PBEsol+D3(BJ) predicts that CsLiSnBr4Cl2 (space group C2) has a formation energy of -1.46 eV per atom.
Experimentally, CaSiF6 (tetragonal) has a formation enthalpy of -2824 kJ/mol (298.15 K). DFT (LDA) gives CaSiF6 (space group R-3, #148) (remark: doubtful: it includes the strain energy of another functional's geometry) a formation energy of -3.81 eV per atom.
DFT-r2SCAN gives ordered HgS0.25Te0.75 (space group Amm2, #38) a formation energy of -0.18 eV per atom.
MS2 predicts that HfPtAu2 (space group P4/mmm, #123) (remark: doubtful: it includes the strain energy of another functional's geometry) has a formation energy of -0.41 eV per atom.
SevenNet-0 (machine-learned potential) gives Na3Au2I (space group P4/mmm, #123) a formation energy of -0.56 eV per atom.
DFT (LDA) predicts that Cu2GeS2Se (space group Imm2, #44) has a formation energy of -0.33 eV per atom.
In experiments on CuAsS (Pnma), the formation enthalpy is -64.3 kJ/mol (at 298 K, by electromotive force measurements). DFT-r2SCAN gives CuAsS (space group Pmn21, #31) a formation energy of -0.14 eV per atom.
DFT-HSE06 predicts that InAuSb2 (space group Cmmm, #65) (remark: doubtful: it includes the strain energy of another functional's geometry) has a formation energy of -0.04 eV per atom.
DFT-HSE06 gives ordered Ge0.1Si0.9 (space group R3m, #160) a formation energy of 0.01 eV per atom.
r²SCAN+D3(BJ) gives Sb3AsS2Se4 (space group Cm, #8) a formation energy of -0.25 eV per atom.
When Na2ZnO2 (phase not stated) is measured, the formation enthalpy is -188 kcal/mol (298 K). vdW-DF-cx predicts that Na2ZnO2 (space group R-3m, #166) (remark: doubtful: it includes the strain energy of another functional's geometry) has a formation energy of -1.18 eV per atom.
PET-OMat-S (machine-learned potential) gives NaLaAuBi (space group F-43m, #216) a formation energy of -0.67 eV per atom.